formula  space group  case  theory  remark  result  measured
TiMo₃S₄Se₄  #156  -  HISS  -  theoretical electronic band gap 0.57 eV  -
PdCo₂Pt₅Ni₂  #10  uniaxial strain ε = -2% along [100]  PET-OMat-S (machine-learned potential)  -  strain energy Es 4.151 meV atom⁻¹; uniaxial normal stress (compression negative) -4.841 GPa  -
SrCu₂O₂  #141  biaxial ε∥ = +0.5%, (110) plane  HSE06  -  cell length a 5.495 Å; cell parameter along the c axis 9.883 Å; crystal density 5.490 g cm⁻³; average nearest-neighbor distance ⟨dNN⟩ 1.973 Å; minimum first-shell coordination distance d_min of Sr 2.470 Å; longest Sr–neighbour distance in the first coordination sphere 2.748 Å  unstrained SrCu2O2 (I41/amd): a = 5.48, c = 9.82 Å, density 5.54 g/cm³ (single crystal, X-ray density, X-ray diffraction)
CoNi₂Zn  #123  -  MS-B86bl  doubtful: it relaxed to a cell whose proportions differ from the given one's by over 8%  net spin moment 0.70 μB/atom  -